DFT results

We ran GGA-PBE on HfSi (space group Pnma) (on the lattice of PtSi) and found that its average nearest-neighbor distance is 2.453 angstrom and its mean distance d_avg of the 10 nearest atoms from the Hf site is 2.799 angstrom. When KCl (Fm-3m) is measured, the volume is 31.15 Å³/atom (diffraction). We ran GGA-PBEsol on KCl and found that its average volume per atom is 30.5 A^3/atom. When tetragonal Pb2BiNbO6 (space group P4/mmm, tetragonal) is calculated with revTPSS (remark: doubtful: it includes the strain energy of another functional's geometry), the ΔEf is -1.42 eV atom⁻¹. When cubic ScYAl2O6 (space group Fm-3m, cubic) is calculated with PW91, the conduction-band effective mass is 0.66 mₑ. When monoclinic CoNiF4 (space group P2_1/c, monoclinic) (uniaxially strained by -1.5% along [010]) is calculated with SevenNet-l3i5 (machine-learned potential), the E(ε) − E(0) is 0.424 meV/atom and the axial stress under uniaxial loading (tensile positive) is -0.746 GPa. We ran DFT-LDA on In3NSb2 (space group Immm) and found that its N(E) within ~0.2 eV of EF is 0.341 states/eV per atom. When trigonal PtSTe (space group P3m1, trigonal) is calculated with r²SCAN+D3(BJ), the a is 3.824 angstrom, the c is 4.926 angstrom, the density is 9.441 g/cm³, the average nearest-neighbor distance is 2.539 angstrom, the d_min(S–first shell) is 2.498 angstrom and the longest S–X distance (X = first-shell neighbor) is 2.498 angstrom. We ran PBE+D3(BJ) on CdI2-type MgI2 (remark: without LO-TO splitting) and found that its highest-frequency Γ mode without LO–TO splitting is 267 cm⁻¹. We ran GGA-PBEsol on dhcp Al (space group P63/mmc) (started as P63/mmc) (remark: doubtful) and found that its average vF is 12.99 10⁵ m/s. We ran PET-OMAD-S (machine-learned potential) on cubic ScGaN2 (space group Fd-3m, cubic) and found that its energy relative to the ordered P4/mmm structure is -53.32 meV/atom. When trigonal W2Cr (space group P-3m1, trigonal) is calculated with MACE-MPA-0 (machine-learned potential) (remark: without LO-TO splitting), the highest-frequency Γ mode without LO–TO splitting is 178 cm⁻¹. We ran HSE on tetragonal HgZnSe2 (space group P-4m2, tetragonal) and found that its calculated lowest direct bandgap is 0.924 eV.